Simulation summary

According to RPA@PBEsol, Ni$_3$Al (space group Cmmm, No. 65) (remark: doubtful: it includes the strain energy of another functional's geometry) has an E$_f$ of -0.3 eV atom⁻¹. Experimentally, Ni3Al (Pm-3m) has a formation enthalpy of -162 kJ/mol (solution calorimetry).
At the DFT (LDA) level, Pt$_4$Co$_4$Ge (space group I4/mmm, No. 139) shows an E$_f$ of -0.1 eV atom⁻¹.
At the DFT-HSE06 level, Pd$_4$Au$_2$Ag$_3$ (space group C2/m, No. 12) shows an E$_f$ of -0.1 eV atom⁻¹.
At the DFT-PBEsol level, TaCoIrNi (space group Pmmm, No. 47) shows an E$_f$ of -0.4 eV atom⁻¹.
According to DFT (LDA), Lu$_6$PdIn$_2$ (space group P-62m, No. 189) (remark: doubtful: it includes the strain energy of another functional's geometry) has an E$_f$ of -0.4 eV atom⁻¹.
At the MS-PBEl level, Ca$_3$HfSnO$_7$ (space group I4mm, No. 107) (remark: doubtful: it includes the strain energy of another functional's geometry) shows an E$_f$ of -2.7 eV atom⁻¹.
According to SG4, Ta$_5$Ga$_3$ (space group I4/mcm, No. 140) (remark: doubtful: it includes the strain energy of another functional's geometry) has an E$_f$ of -0.3 eV atom⁻¹. When it is measured, the formation enthalpy is -226.4 kJ/mol (powder, direct synthesis calorimetry at 1373 K).
According to SevenNet-l3i5 (machine-learned potential), Ag$_5$Au$_7$Sb$_4$O$_{16}$ (space group P2, No. 3) has an E$_f$ of -0.5 eV atom⁻¹.
At the MACE-MPA-0 (machine-learned potential) level, C12H16Cl2AgN4O2 (space group P-1) (remark: doubtful: it includes the strain energy of another functional's geometry) shows an E$_f$ of -0.3 eV atom⁻¹.
According to DFT-PBEsol, Cu$_2$PtNiAl$_4$ (space group Imma, No. 74) has an E$_f$ of -0.5 eV atom⁻¹.
At the DFT-r2SCAN level, Hg7S2Te5 (space group R3m) shows an E$_f$ of -0.2 eV atom⁻¹.
At the TPSS level, MgCdZn$_2$Te$_4$ (space group I-4m2, No. 119) (remark: doubtful: it includes the strain energy of another functional's geometry) shows an E$_f$ of -0.4 eV atom⁻¹.
At the LAK level, Cu4Hg2SiGeS8 (space group Amm2) (remark: doubtful: it includes the strain energy of another functional's geometry) shows an E$_f$ of -0.4 eV atom⁻¹.
At the rVV10 level, Hf$_2$ScN (space group P6$_3$/mmc, No. 194) (remark: doubtful: it includes the strain energy of another functional's geometry) shows an E$_f$ of -0.9 eV atom⁻¹.
At the DFT-HSE06 level, Ag$_2$InSbSe$_4$ (space group Cmme, No. 67) (remark: doubtful: it includes the strain energy of another functional's geometry) shows an E$_f$ of -0.3 eV atom⁻¹.
At the PET-OMat-S (machine-learned potential) level, IrSn (space group P2$_1$/c, No. 14) shows an E$_f$ of -0.1 eV atom⁻¹.
At the TPSS level, Cd$_2$SbCl (space group R3m, No. 160) (remark: doubtful: it includes the strain energy of another functional's geometry) shows an E$_f$ of -0.3 eV atom⁻¹.
According to mBEEF, Y4CGa2 (space group I4/mmm) has an E$_f$ of -0.6 eV atom⁻¹.
At the MS-B86bl level, CsIBr (space group C2/m, No. 12) (C2/m atomic arrangement with 100% mixed pairs) (remark: doubtful: it includes the strain energy of another functional's geometry) shows an E$_f$ of -1.2 eV atom⁻¹.
At the DFT-PBEsol level, TaCoSi (space group Pnma, No. 62) shows an E$_f$ of -0.8 eV atom⁻¹.
According to DFT-PBEsol, Lu$_4$P$_3$Bi (space group Pm-3m, No. 221) has an E$_f$ of -1.2 eV atom⁻¹.
At the SevenNet-l3i5 (machine-learned potential) level, Mn$_5$Co$_6$In (space group Cmmm, No. 65) shows an E$_f$ of 0.0 eV atom⁻¹.
According to TM, orthorhombic Sc2IrAgAl4 (space group No. 38) (remark: doubtful: it includes the strain energy of another functional's geometry) has an E$_f$ of -0.6 eV atom⁻¹.
According to DFT-r2SCAN, Ti$_3$Ag$_2$Al (space group P4/mmm, No. 123) has an E$_f$ of -0.1 eV atom⁻¹.
At the DFT-r2SCAN level, CdHg$_2$Te$_3$ (space group Cmc2$_1$, No. 36) shows an E$_f$ of -0.3 eV atom⁻¹.
According to DFT (LDA), Ta$_2$S$_8$ICl (space group C2, No. 5) (remark: doubtful: it includes the strain energy of another functional's geometry) has an E$_f$ of -0.9 eV atom⁻¹.
According to DFT-PBEsol, NiNbGe$_2$ (space group P4/nmm, No. 129) (ferromagnetic) has an E$_f$ of -0.4 eV atom⁻¹.
According to DFT-HSE06, K$_2$PbCd$_2$Te$_4$ (space group C2/m, No. 12) has an E$_f$ of -0.8 eV atom⁻¹.
At the DFT-r2SCAN level, LaPd$_4$Zn (space group Cmmm, No. 65) shows an E$_f$ of -0.8 eV atom⁻¹.
At the rVV10 level, PbSnMgTe3 (space group C2/m) (C2 order with 57% unlike pairs) (remark: doubtful: it includes the strain energy of another functional's geometry) shows an E$_f$ of -0.5 eV atom⁻¹.
At the SCAN+rVV10 level, Ti3Cr2C2N3 (space group R3m) (remark: doubtful: it includes the strain energy of another functional's geometry) shows an E$_f$ of -1.2 eV atom⁻¹.
According to PET-MAD-S 1.6 (machine-learned potential), Na$_3$ScF$_6$ (space group Fm-3m, No. 225) has an E$_f$ of -3.4 eV atom⁻¹.